DFT results

AgF2 (space group P21/c), +1% biaxial strain in the (001) plane; DFT (PBEsol); unit cell dimension a: 3.660 angstrom; lattice parameter b: 5.158 angstrom; c-axis lattice parameter: 5.807 angstrom; ρ: 5.394 g/cm³; mean nearest-neighbour distance: 2.074 angstrom; shortest Ag–neighbor distance in the first coordination shell: 2.074 angstrom; vs measured: unstrained AgF2 (Pbca): density = 5.942 g/cm³ (293 K)
alpha-P4S5; r2SCAN+D3(BJ); unit cell dimension a: 6.348 angstrom; lattice parameter b: 10.88 angstrom; c-axis lattice parameter: 6.645 angstrom; ρ: 2.208 g/cm³; mean nearest-neighbour distance: 2.064 angstrom; β angle of the conventional unit cell: 111.3 °; vs measured: density = 2.17 g/cm³ (α, 298 K, monoclinic)
Co2C (space group Pnnm), -2.4% strain applied along the [100] axis; DFT (r2SCAN); unit cell dimension a: 4.215 angstrom; lattice parameter b: 4.370 angstrom; c-axis lattice parameter: 2.870 angstrom; ρ: 8.159 g/cm³; mean nearest-neighbour distance: 1.872 angstrom; shortest C–neighbor distance in the first coordination shell: 1.872 angstrom; vs measured: Co2C (Pnnm): a = 4.371, b = 4.447, c = 2.897 Å (diffraction, on the paper's own axes); unstrained Co2C (Pnnm): density = 7.67 g/cm³ (X-ray density)
Ta2TiSi2C5 (space group P3m1), (11-20) biaxial strain, ε = -1.5%; DFT (r2SCAN); unit cell dimension a: 3.212 angstrom; c-axis lattice parameter: 13.42 angstrom; ρ: 7.187 g/cm³; mean nearest-neighbour distance: 1.958 angstrom; shortest Ti–neighbor distance in the first coordination shell: 1.972 angstrom; longest Ti–neighbour distance in the first coordination sphere: 2.079 angstrom
laitakarite (Bi4Se2S), P = 1.5 GPa; r2SCAN+D3(BJ); unit cell dimension a: 4.203 angstrom; c-axis lattice parameter: 39.51 angstrom; ρ: 8.454 g/cm³; mean nearest-neighbour distance: 2.914 angstrom; vs measured: Bi4Se2S (laitakarite, R-3m) at ambient pressure: a = 4.225, c = 39.93 Å, density = 7.93 g/cm³
In2SbTe (space group P4/mmm); DFT (r2SCAN); unit cell dimension a: 4.364 angstrom; c-axis lattice parameter: 6.098 angstrom; ρ: 6.849 g/cm³; mean nearest-neighbour distance: 3.049 angstrom
Ba4SSe3 (space group Cmmm), -2.4% biaxial strain in the (100) plane; DFT (r2SCAN); unit cell dimension a: 9.493 angstrom; lattice parameter b: 12.87 angstrom; c-axis lattice parameter: 4.549 angstrom; ρ: 4.891 g/cm³; mean nearest-neighbour distance: 3.208 angstrom; shortest Ba–neighbor distance in the first coordination shell: 3.181 angstrom
InAl2NP2 (space group P3m1); DFT (r2SCAN); unit cell dimension a: 3.758 angstrom; c-axis lattice parameter: 9.135 angstrom; ρ: 3.638 g/cm³; mean nearest-neighbour distance: 2.166 angstrom; shortest P–neighbor distance in the first coordination shell: 2.327 angstrom; longest P–neighbour distance in the first coordination sphere: 2.541 angstrom